{"compound": "Ag2Cu3Al3", "space_group": "C2/m", "system": "at 4 GPa", "method": "GGA-PBEsol", "DOS within ~0.2 eV of EF [states/eV per atom]": 0.221}
{"compound": "hexagonal MoPtS4", "space_group": "P-6m2, No. 187", "method": "PBE+D3(BJ)", "DOS within ~0.2 eV of EF [states/eV per atom]": 0.542}
{"compound": "Nb", "space_group": "Im-3m", "system": "+2% biaxial strain in the (001) plane, other dimensions held", "method": "WC", "DOS within ~0.2 eV of EF [states/eV per atom]": 1.557, "mean magnitude of the group velocity on the Fermi surface [10⁵ m/s]": 5.445}
{"compound": "NbWS4", "space_group": "Cm", "system": "-1.5% uniaxial strain along [010]", "method": "r²SCAN+D3(BJ)", "DOS within ~0.2 eV of EF [states/eV per atom]": 0.423, "strain energy per atom [meV atom⁻¹]": 2.921, "tension-positive uniaxial stress [GPa]": -3.298}
{"compound": "orthorhombic TaNb2WC4", "space_group": "Pmm2, No. 25", "system": "+4.5% isotropic strain within the (001) plane", "method": "r²SCAN", "DOS within ~0.2 eV of EF [states/eV per atom]": 0.653}
{"compound": "trigonal In2ZnSnO4", "space_group": "P-3m1, No. 164", "method": "GGA-PBEsol", "remark": "doubtful", "DOS within ~0.2 eV of EF [states/eV per atom]": 0.290}
{"compound": "monoclinic Ta2Nb4CN2", "space_group": "C2, No. 5", "system": "+1% [001] uniaxial strain, lateral dimensions fixed", "method": "SCAN", "DOS within ~0.2 eV of EF [states/eV per atom]": 0.310}
{"compound": "orthorhombic SrTiNi2Zn", "space_group": "Amm2, No. 38", "system": "+2% isotropic strain within the (001) plane", "method": "optB86b-vdW", "DOS within ~0.2 eV of EF [states/eV per atom]": 0.942}
{"compound": "tetragonal Ba2SbI", "space_group": "P4/mmm, No. 123", "system": "cell parameters taken from Pb2SbI", "method": "GGA-PBE", "DOS within ~0.2 eV of EF [states/eV per atom]": 0.197, "mean magnitude of the group velocity on the Fermi surface [10⁵ m/s]": 3.905}
{"compound": "tetragonal Sm2CuO4", "space_group": "I4/mmm, No. 139", "system": "cell parameters taken from La2CuO4", "method": "GGA-PBEsol", "DOS within ~0.2 eV of EF [states/eV per atom]": 1.864, "electron spin polarization in an energy window around EF [%]": 95.12, "maximum local spin moment [Bohr magnetons]": 5.017, "expt.": "unstrained Sm2CuO4 (I4/mmm): ordered moment 0.37 μB (for Sm, roughly, by neutron diffraction)"}
{"compound": "face-centered cubic Zr", "method": "GGA-PBEsol", "DOS within ~0.2 eV of EF [states/eV per atom]": 1.422, "E − E_bcc [meV atom⁻¹]": -30.74}
{"compound": "rock-salt GeC", "space_group": "Fm-3m", "system": "-3% biaxial strain in the (001) plane", "method": "DFT-LDA", "DOS within ~0.2 eV of EF [states/eV per atom]": 0.393, "mean magnitude of the group velocity on the Fermi surface [10⁵ m/s]": 6.693, "strain energy per atom [meV atom⁻¹]": 20.34, "average in-plane stress (tensile positive) [GPa]": -11.23}